{"compound": "TaNbV2O10", "space_group": "Pm", "method": "PBE", "mean atomic volume [Å3/atom]": 13.4}
{"compound": "SnVGe2", "space_group": "P-4m2", "method": "PBEsol", "mean atomic volume [Å3/atom]": 25.3}
{"compound": "tistarite (titanium(III) oxide)", "system": "biaxial ε∥ = +1%, (0001) plane", "observed": "unstrained Ti2O3 (R-3c): volume 10.44 Å³/atom (diffraction)", "method": "PBEsol", "mean atomic volume [Å3/atom]": 10.3}
{"compound": "LuTiO3Cl", "space_group": "C2/m", "system": "-1.6% biaxial strain in the (010) plane", "method": "PET-MAD-S 1.6 (machine-learned potential)", "mean atomic volume [Å3/atom]": 14.2}
{"compound": "fcc indium", "observed": "In (I4/mmm): volume 26.14 Å³/atom (diffraction)", "method": "r²SCAN+rVV10", "mean atomic volume [Å3/atom]": 25.7}
{"compound": "Ga6NP5", "space_group": "C222", "system": "biaxial ε∥ = +1.2%, (001) plane", "method": "PBE", "mean atomic volume [Å3/atom]": 19.3}
{"compound": "Al3B5N8", "space_group": "P3m1", "method": "PBE+D3(BJ)", "mean atomic volume [Å3/atom]": 9.9}
{"compound": "CoNiSi4", "space_group": "R-3m", "method": "PET-OMat-S (machine-learned potential)", "mean atomic volume [Å3/atom]": 13.0}